{"compound": "CuSbTe2", "space_group": "R3m", "method": "PBE", "atomic volume [Å³ per atom]": 32.6}
{"compound": "B32 LiIn", "method": "PET-OMat-S (machine-learned potential)", "atomic volume [Å³ per atom]": 20.5, "experiment": "volume = 19.53 Å³/atom (diffraction)"}
{"compound": "La2AgZnSb4", "space_group": "P-4m2", "system": "-1% biaxial strain in the (001) plane", "method": "PET-OMAD-S (machine-learned potential)", "atomic volume [Å³ per atom]": 25.0}
{"compound": "SnSTe", "space_group": "P-6m2", "method": "PBE+D3(BJ)", "atomic volume [Å³ per atom]": 25.2}